Computed values

Compound  Space group  Case  Functional  Remark  Electron affinity [eV]  expt.
SrAg2S2  P-3m1  (0001) surface, 20.7 Å film  LAK  -  3.3  -
ordered PtSe1.5Te0.5  C2/m, #12  sheet, 3 layers  r²SCAN  -  4.7  -
Tl3Fr2I5(010) surface  C2/m, #12  5.1 Å film  HSE06  -  1.6  -
MgCdZn3Te5  Imm2  (010) surface, 8.8 Å film  WC  -  3.4  -
antiferroelectric KCN(001) surface  -  10.5 Å film  PBEsol  -  1.8  -
SrCaMgAsSb  Cmc21  (100) surface, 6.7 Å film  HLE16  -  3.4  -
BaLi2As2(100) surface  I4/mmm, #139  13.5 Å film  MS2  -  2.2  -
Ca4PbTe5  I4/mmm  (110) surface, 9.5 Å film  PBEsol  -  3.2  -
ScCsS2(11-20) surface  R3m, #160  17.2 Å film  MGGAC  -  1.6  -
Ga5InTe3Se3  -  neutral Se antisite on the Te site (Se_Te) (site 1 of 3) in a sheet, 36-atom cell  LDA  -  3.7  -
ScLuLa2O6(11-20) surface  P-6m2, #187  5.6 Å film  r2SCAN+D3(BJ)-ATM  -  1.4  -
AlSc6N7(001) surface  C2/m, #12  13.8 Å film  PBEsol  -  3.2  -
arsenopyrite-type RhP2  P21/c  (100) surface, 15.8 Å film  SCAN+rVV10  -  5.3  -
Ge3Si6C(11-20) surface  R3m, #160  7.5 Å film  HSE06  doubtful  4.9  -
SrTiO3  R-3  (10-11) surface, 17.8 Å film  r²SCAN  -  0.7  SrTiO3 (perovskite, Pm-3m): electron affinity = 4.1 eV (single crystal)
anti-B-sesquioxide-type Mg3N2  C2/m  (001) surface, 10.6 Å film  HISS  -  3.4  -